Calculated properties

PBEsol predicts that tetragonal RhSn2 (I4/mcm) (+2% biaxial strain in the (001) plane) has a lowest optical phonon at the zone centre (negative if imaginary) of 68.67 cm⁻¹.
HSE06 predicts that monoclinic La4NiPt3Si4 (C2) (at 0.5 GPa) has a volume of 21.5 Å³ per atom.
PBEsol predicts that orthorhombic Mg2OS (Pmmn) has a volume of 13.8 Å³ per atom.
r2SCAN gives rhombohedral Ga7P3As3Sb (R3m) (+1.2% uniaxial strain along [0001]) (remark: without LO-TO splitting) a highest zone-center phonon of 369 cm⁻¹.
PBEsol predicts that tetragonal Ba2ZrSnO6 (P4/mmm) has a calculated band gap of 2.35 eV. In experiments on BaZr0.5Sn0.5O3 (alloy, Pm-3m), the band gap is 4.2 eV (UV-vis diffuse reflectance at room temperature).
PBEsol predicts that tetragonal TiRuAl6 (P4/mmm) (remark: without LO-TO splitting) has a highest zone-center phonon of 380 cm⁻¹.
PBEsol gives monoclinic In2TiF6 (C2/m) a lattice constant a of 6.669 Å, a lattice constant b of 7.508 Å, a density of 4.156 g/cm³, a mean distance to the nearest neighbour of 2.014 Å, a β of the conventional cell of 112.2 ° and a shortest distance from Ti to its first shell of neighbours of 1.865 Å.
PBEsol predicts that cubic Sc6Sn2O (Fm-3m) (remark: without LO-TO splitting) has a highest zone-center phonon of 408 cm⁻¹.
PBEsol gives rhombohedral ordered Hg0.2Zn0.8Te (R3m) (+3% uniaxial strain along [1-100]) (remark: without LO-TO splitting) a highest zone-center phonon of 193 cm⁻¹.
r2SCAN predicts that rhombohedral Hg2Zn4S5Se (R3m) (+2% biaxial strain in the (0001) plane) (remark: without LO-TO splitting) has a highest zone-center phonon of 330 cm⁻¹.
HSE06 predicts that orthorhombic Y2CuAgSn (Amm2) (at 2 GPa) has a volume of 22.1 Å³ per atom.
PBEsol gives Nb2V3Cr (Cmmm) a density of states within about 0.4 eV of the Fermi level of 1.392 states/eV per atom, a shear modulus (Hill average) of 35.37 GPa, a Young's modulus (Hill average) of 100.1 GPa, a highest zone-centre vibration of the computed cell of 276.8 cm⁻¹, an energy of mixing from V5Cr and Nb5Cr in the Cmmm structure of 45.66 meV/atom and a Poisson's ratio (Hill average) of 0.415.
r2SCAN predicts that Ag2CuPS4 (I-4) has a formation energy of -0.31 eV per atom.
r2SCAN predicts that monoclinic K2CaCl4 (C2/m) (+1% biaxial strain in the (010) plane) has a static dielectric constant of 6.2.
SevenNet-0 (machine-learned potential) gives orthorhombic ordered Sc0.25In0.5Al0.25N (Cmmm) (remark: without LO-TO splitting) a highest zone-center phonon of 632 cm⁻¹.
PET-OMat-S (machine-learned potential) predicts that NbRhNi (P63/mmc) has a formation energy of -0.32 eV per atom.
LDA predicts that trigonal Zr3SSe3Te2 (P3m1) has a density of states within about 0.2 eV of the Fermi level of 0.243 states/eV per atom.
r2SCAN gives monoclinic Sc2TlO4F (C2/m) a volume of 11.4 Å³ per atom.
HSE06 gives trigonal BaCo2F6 (P-31m) (+2.4% uniaxial strain along [11-20]) a volume of 15.9 Å³ per atom.
PBEsol predicts that KNa2Sb (Fm-3m) has a calculated smallest direct gap of 0.804 eV. In the lab, it shows a band gap of 1.0 eV (cubic, p-type photocathode).
PBEsol predicts that tetragonal TaTe4 (P4/mcc) (+0.8% uniaxial strain along [001]) has a volume of 28.9 Å³ per atom. In experiments on unstrained TaTe4 (P4cc), the volume is 28.89 Å³/atom (diffraction).
HSE06 predicts that tetragonal TiSiC2 (P-4m2) (-1.5% uniaxial strain along [110], other dimensions held) has a calculated band gap of 1.60 eV.
WC gives scheelite LuNbO4 (I41/a) a formation energy of -3.37 eV per atom.
PBEsol predicts that cubic NbRu2Ge (Fm-3m) (on the lattice of HfRu2Ge) has a density of states within about 0.2 eV of the Fermi level of 1.481 states/eV per atom, a mean Fermi velocity of 1.858 10⁵ m/s, a Drude plasma energy (mean over directions) of 3.592 eV and a resistivity times mean free path, ρλ (mean over directions) of 9.907 10⁻¹⁶ Ω m².